Computed values

r2SCAN meta-GGA gives InSn [#123] (-1% uniaxial strain along [100]) (remark: doubtful: the k-mesh, or the interpolation on it, may be too coarse; without LO-TO splitting) an ω_max(Γ) of 82 cm^-1.
DFT (PBEsol) predicts that CaYCu2Ge2 [P-3m1] has a lowest ω_opt(Γ) (< 0 if imaginary) of 31.61 cm^-1.
PET-OMat-S (machine-learned potential) gives CaCdAl8O14 [#5] (+0.75% uniaxial strain along [010]) an average volume per atom of 12.7 Å^3/atom.
PET-OMat-S (machine-learned potential) predicts that BeTe [Fm-3m] has an average volume per atom of 19.3 Å^3/atom.
TASK gives Al6As5Sb [#115] (remark: doubtful) a hole effective mass mh* harmonically averaged over directions of 0.348 m_0.
r2SCAN meta-GGA predicts that SnO2 [C2/m] has a lowest ω_opt(Γ) (< 0 if imaginary) of 111.5 cm^-1, an average lattice thermal conductivity at 300 K of 29.33 W/(m·K) and a mean κ_lat of the monoisotopic crystal at T = 300 K of 30.53 W/(m·K). As measured, SnO2 (P42/mnm) has a thermal conductivity of 0.295 W/(cm K) (ceramic, 314.6 K, 98 wt% SnO2, bulk density 6.62 g/cm3).
HSE06 hybrid DFT predicts that β-tellurium trioxide (+3% uniaxial strain along [0001], other dimensions held) has a computed energy gap of 2.49 eV. In experiments on unstrained TeO3 (VF3-type rhombohedral (phase I, beta-TeO3), R-3c), the band gap is 3.25 eV (powder).
DFT (PBEsol) gives La4S2TeSeH4 [#12] (+0.8% biaxial strain in the (001) plane) a computed energy gap of 1.71 eV.
r2SCAN meta-GGA gives BaSrWAlO6 [F-43m] an average volume per atom of 12.0 Å^3/atom.
HSE06 hybrid DFT gives Al2PAs [R3m] (+1.5% biaxial strain in the (0001) plane) a computed energy gap of 2.12 eV.
r2SCAN+rVV10 gives WMoS4 [Cm] an average volume per atom of 18.1 Å^3/atom.
HSE06+D3 predicts that HgPSeS2 [#12] (on the lattice of ZnPSeS2) has a computed direct band gap of 2.183 eV.
DSH predicts that Sc2SbAsO6 [#160] (+0.8% biaxial strain in the (10-10) plane) has a computed direct band gap of 6.293 eV.
vdW-DF-cx predicts that VRh2Ag [#40] has a N(E) within ~0.2 eV of EF of 0.659 states/eV per atom.
AM05 predicts that Cs2MgH4 [#139] (+2.4% biaxial strain in the (100) plane) has a computed direct band gap of 3.095 eV.
HSE06+D3 predicts that CuAu-ordered copper aluminium diselenide (+1.6% uniaxial strain along [110], other dimensions held) has a computed direct band gap of 2.058 eV, an E_strain of 1.056 meV atom⁻¹ and a uniaxial stress σ (positive in tension) of 1.134 GPa. Experimentally, unstrained CuAlSe2 (I-42d) has a band gap of 2.67 eV (direct).
MACE-MPA-0 (machine-learned potential) predicts that Ti4PdAg3 [#123] has a ΔHf of -0.06 eV/atom.
OFR2 gives Mo3Rh [Pm-3n] (on the lattice of Nb3Rh) a N(E) within ~0.2 eV of EF of 1.477 states/eV per atom.
DFT-LDA gives PbGe7 [#121] a N(E) within ~0.2 eV of EF of 0.026 states/eV per atom, a shear modulus (VRH average) of 45.62 GPa, a Young's modulus (Voigt–Reuss–Hill average) of 110.7 GPa, a single-crystal elastic constant C11 of 109.7 GPa, a single-crystal elastic constant C12 of 41.47 GPa and a single-crystal elastic constant C13 of 41.81 GPa.
HISS+SOC gives In3BN2P2 [#115] (-0.75% biaxial strain in the (001) plane) an E_strain of 1.084 meV atom⁻¹ and an average in-plane stress (tensile positive) of -1.425 GPa.
PET-OMat-S (machine-learned potential) predicts that TaNb3Sn2 [#38] has an average volume per atom of 19.4 Å^3/atom.
r2SCAN meta-GGA predicts that Hf2LiIn [#123] has a product of resistivity and electron mean free path in the ab plane of 25.07 10⁻¹⁶ Ω m² and a ρλ along the c-axis of 21.25 10⁻¹⁶ Ω m².
HSE06 hybrid DFT gives TiNbMoIr [#216] a K0 of 250 GPa.
DFT-LDA gives Hf2NbIrO8 [#35] (remark: doubtful) an electron effective mass of 0.66 m_0.